Calculated properties

PbIn2O4 in Fd-3m, using the CaIn2O4 cell parameters | MACE-MPA-0 (machine-learned potential) | Voigt–Reuss–Hill shear modulus: 16.12 GPa | VRH Young's modulus: 46.40 GPa | elastic stiffness c11: 146.2 GPa | elastic stiffness c12: 116.8 GPa | elastic stiffness c44: 17.15 GPa | ν_H: 0.439
Zr4MnPdP2 in Pm | PET-OMat-S (machine-learned potential) | volume per atom: 18 Å³ per atom
H3Se2 in P1, at 4 GPa | B3LYP | theoretical min. direct gap: 3.780 eV
YNiAl3 in Pnma, -0.75% uniaxial deformation along [010] | r²SCAN | distance from Y to its farthest first-shell neighbor: 3.341 angstrom | average transverse strain: 0.192 %
MgLuAg2 in P4/mmm | PET-OMat-S (machine-learned potential) | elastic stiffness c44: 34.55 GPa | ν_H: 0.330 | polycrystalline longitudinal sound velocity: 3.312 km s⁻¹ | v_t (polycrystal): 1.667 km s⁻¹ | Debye temperature from elastic constants: 202.6 K
CrGaF6 in P-3 | PBEsol+U (remark: doubtful: it includes the strain energy of another functional's geometry) | energy relative to the ordered R-3 structure: 0.134 meV per atom
C2H4N4 in P21/c, at 1 GPa | HSE06+D3(BJ) | volume per atom: 10 Å³ per atom [measured: C2H4N4 (P21/c) at ambient pressure: volume = 10.72 Å³/atom (200 K, diffraction)]
CsAlAsH in P3m1, +2.4% biaxial strain in the (0001) plane, other dimensions held | TM | harmonic mean of the directional hole effective masses: 1.143 m0 | strain energy: 8.585 meV per atom | average of the two in-plane principal stresses (tension taken as positive): 2.333 GPa
AlSe in Fm-3m, on the lattice of InSe | HSE06 | N(E) within ~0.2 eV of E_F: 0.493 states/eV per atom | mean magnitude of the group velocity on the Fermi surface: 7.865 10⁵ m/s
SnGe2SiSe8 in P-4, (100)-plane biaxial strain: +0.5% | MACE-MPA-0 (machine-learned potential) | strain energy: 0.188 meV per atom | average of the two in-plane principal stresses (tension taken as positive): 0.201 GPa
TiAg2Al in P4/mmm | GGA-PBEsol | lowest q = 0 optical phonon frequency ν_opt (minus sign if imaginary): 92.59 cm⁻¹
Sc2Y2GaN5 in R-3m, on the lattice of Sc2In2GaN5 | r²SCAN | Voigt–Reuss–Hill shear modulus: 137.1 GPa | VRH Young's modulus: 348.1 GPa | elastic stiffness c11: 428.5 GPa | elastic stiffness c12: 172.6 GPa | elastic stiffness c13: 150.6 GPa